Computed values

We ran PBE+D3(BJ) on the (100) face of GaAl$_2$AsSb$_2$ (space group Imm2, No. 44) (6.4 Å thick film) and found that its ionisation energy is 4.96 eV.
When a sheet of α-MgCl2 (space group R-3m) (4 layers) is calculated with revPBE+D3(BJ), the ionisation energy is 8.00 eV.
We ran r2SCAN+D3(BJ) on a sheet of CdI2-type MgBr2 (space group P-3m1) (2 layers) and found that its ionisation energy is 7.71 eV.
When the (111) face of cubic lithium sulphide (13.2 Å thick film) is calculated with DFT (PBE), the ionisation energy is 4.64 eV.
We ran DFT (PBE) on the (11$\bar{2}$0) face of ordered In$_{0.5}$Ga$_{0.5}$As (space group P3m1, No. 156) (4.2 Å thick film) and found that its ionisation energy is 5.40 eV.
When the (110) surface of zinc-blende MgSe (space group F-43m) (8.4 Å film) is calculated with PBE+D3(BJ), the ionisation energy is 6.26 eV.
When the (001) face of SrCaGe (space group Pnma, No. 62) (13.8 Å thick film) is calculated with PBEsol+D3(BJ), the ionisation energy is 1.67 eV.
When the (111) face of c-elemental silicon (H-terminated 9.4 Å slab) is calculated with DFT (PBE), the ionisation energy is 4.87 eV.
We ran revTPSS on the (010) surface of monoclinic ZrO2 (space group P21/c) (10.5 Å film) and found that its ionisation energy is 3.54 eV.
When the (010) face of PbGeSSe (space group Pmn2$_1$, No. 31) (11.5 Å thick film) is calculated with HSE06@PBE, the ionisation energy is 3.70 eV.
When the (100) face of cesium strontium bromide (space group Pnma, No. 62) (12.6 Å thick film) is calculated with PBE+D4, the ionisation energy is 6.60 eV.
When a nanosheet of romarchite (stannous oxide) (3 ML) is calculated with MS2, the ionisation energy is 4.42 eV. When SnO (P4/nmm) is measured, the ionisation energy is 4.65 eV (film, p-type, measured in air, photoelectron spectroscopy in air).
We ran HSE06@PBE on CsInI2(10-10) surface (space group P-3m1) (13.4 Å thick) and found that its ionisation energy is 5.59 eV.
When the (100) face of matlockite-type SrFCl (space group P4/nmm, No. 129) (8.3 Å thick film) is calculated with r2SCAN+D3(BJ)-ATM+SOC, the ionisation energy is 6.94 eV.
When the (100) surface of GeSc2Se2Te2 (space group Imm2) (8.3 Å film) is calculated with r2SCAN meta-GGA, the ionisation energy is 4.46 eV.
We ran DFT (PBE) on the (001) face of rocksalt caesium iodide (3.8 Å thick film) and found that its ionisation energy is 5.27 eV. Experimentally, CsI (Pm-3m) has an ionisation energy of 6.45 eV (photoelectric threshold).
We ran DFT-LDA on the (110) face of chalcopyrite silver gallium diselenide (space group I$\bar{4}$2d, No. 122) (6.3 Å thick film) and found that its ionisation energy is 5.81 eV.
We ran rev-vdW-DF2 on a nanosheet of α-germanium(II) sulfide (2 ML) and found that its ionisation energy is 5.10 eV. As measured, GeS (orthorhombic (GeS-type, Pnma)) has an ionisation energy of 5.7 eV (photoemission).
When the (001) face of monoclinic GaAlO$_3$ (11.1 Å thick film) is calculated with DFT (PBE), the ionisation energy is 6.64 eV.
We ran HSE06 hybrid DFT on the (100) face of CdZn$_2$S$_3$ (space group I$\bar{4}$m2, No. 119) (7.9 Å thick film) and found that its ionisation energy is 6.63 eV.
When the (010) face of marcasite-type ruthenium diphosphide (space group Pnnm, No. 58) (11.7 Å thick film) is calculated with HSEsol, the ionisation energy is 5.96 eV.
When the (010) face of ordered ZnS$_{0.5}$Se$_{0.5}$ (space group Cm, No. 8) (9.7 Å thick film) is calculated with DFT-LDA, the ionisation energy is 6.01 eV.
We ran BLYP on the (010) surface of Sc2GeHfO7 (space group Cm) (13.2 Å film) and found that its ionisation energy is 6.50 eV.
When a nanosheet of ordered InSe$_{0.75}$S$_{0.25}$ (space group Cm, No. 8) (2 ML) is calculated with r2SCAN+D3(BJ) (remark: doubtful), the ionisation energy is 5.94 eV.